MgAu₂ (#12) by r2SCAN meta-GGA -> V/N 17 Å3/atom
ScAuSi (#11) by r2SCAN meta-GGA -> V/N 17 Å3/atom; vs observed: ScAuSi (P-6m2): volume = 17.42 Å³/atom (diffraction)
Ti4GeC2P (P-6m2) by r2SCAN meta-GGA -> V/N 13 Å3/atom
MgPd₄GaAl₂ (#166) by r2SCAN meta-GGA -> V/N 15 Å3/atom
alpha-PdBi₂ by r2SCAN meta-GGA -> V/N 26 Å3/atom; vs observed: volume = 24.95 Å³/atom (diffraction)
Tm2S3 (Pnma) by r2SCAN meta-GGA -> V/N 21 Å3/atom; vs observed: Tm2S3 (R-3c): volume = 24.11 Å³/atom (diffraction)
HfZr₅ (#189) by r2SCAN meta-GGA -> V/N 23 Å3/atom
NaIn₃Cr₂Cl₉ (#12) by r2SCAN+U+rVV10 -> V/N 24 Å3/atom
NiPtTe₂ (#160) by r2SCAN+rVV10 -> V/N 21 Å3/atom
tetragonal calcium chloride by r2SCAN+rVV10 -> V/N 28 Å3/atom; vs observed: CaCl2 (Pnnm): volume = 28.09 Å³/atom (diffraction)
MnRh₅S₈ (#216) by r2SCAN meta-GGA -> V/N 17 Å3/atom
Ti₄CoGa (#124) by r2SCAN meta-GGA -> V/N 16 Å3/atom
Tl2Pt(CN)4 (P21/c) by r2SCAN meta-GGA -> V/N 20 Å3/atom; vs observed: volume = 19.66 Å³/atom (diffraction)
La4SbAs2Se (P2/m) by r2SCAN+rVV10 -> V/N 30 Å3/atom
Hf₂Ti₃P₂ (#12) by r2SCAN meta-GGA -> V/N 17 Å3/atom
Ba3Ni2Zn (Pnma) by r2SCAN meta-GGA -> V/N 31 Å3/atom